HSE06+D3 run on octahydridosilsesquioxane (Si2O3H2) finished: V/N = 12.8 A^3/atom; vs measured: volume = 12.80 Å³/atom (29 K, diffraction)
PBEsol run on HfTiO4 [Pm] finished: V/N = 10.2 A^3/atom
HSE06 run on tetragonal Cu1 Ga4 Ni2 Pt1 [P4mm] finished: V/N = 13.1 A^3/atom
PET-OMat-S (machine-learned potential) run on tetragonal Ni4 Zn3 [I4/mmm] finished: V/N = 12.0 A^3/atom
BEEF-vdW run on tetragonal Sc3 Y4 [I4/mmm] finished: V/N = 28.8 A^3/atom
PBEsol run on orthorhombic ZnP2 (zinc diphosphide) [Pna2_1], at a pressure of 10 GPa finished: V/N = 17.5 A^3/atom; vs measured: ZnP2 (P43212) at ambient pressure: volume = 19.82 Å³/atom (diffraction)
rVV10 run on triclinic C16H8F6O6S2 [P-1] finished: V/N = 11.1 A^3/atom; vs measured: volume = 11.34 Å³/atom (100 K, diffraction)
OFR2 run on rocksalt cadmium selenide, -0.75% axial strain in the [001] direction finished: V/N = 22.4 A^3/atom; vs measured: unstrained CdSe (P63mc): volume = 28.05 Å³/atom (diffraction)
r2SCAN run on rhombohedral Gd1 O1 Si1 [R-3m] finished: V/N = 17.8 A^3/atom
PET-OMat-S (machine-learned potential) run on tetragonal Ba5 Mg1 [P4/mmm] finished: V/N = 57.5 A^3/atom
PET-OMAD-S (machine-learned potential) run on orthorhombic Mo2 Nb3 Ru1 [Cmmm], -0.75% equibiaxial strain in (001) finished: V/N = 15.8 A^3/atom
PBEsol run on tetragonal Ag4 Sc5 Tl1 [P4/mmm] finished: V/N = 20.0 A^3/atom
r2SCAN run on rhombohedral C1 Hf4 N4 Nb1 [R3m] finished: V/N = 11.5 A^3/atom
PET-OMat-S (machine-learned potential) run on tetragonal Ni1 Pd5 Si3 [I-4m2] finished: V/N = 15.1 A^3/atom
PBEsol run on NbGeC2 [P3m1], -1% biaxial strain in the (0001) plane finished: V/N = 12.8 A^3/atom
HSE06+D3 run on monoclinic C5 Fe1 O5 [C2/c], at a pressure of 1.5 GPa finished: V/N = 14.2 A^3/atom; vs measured: C5 Fe1 O5 (C2/c) at ambient pressure: volume = 16.01 Å³/atom (diffraction)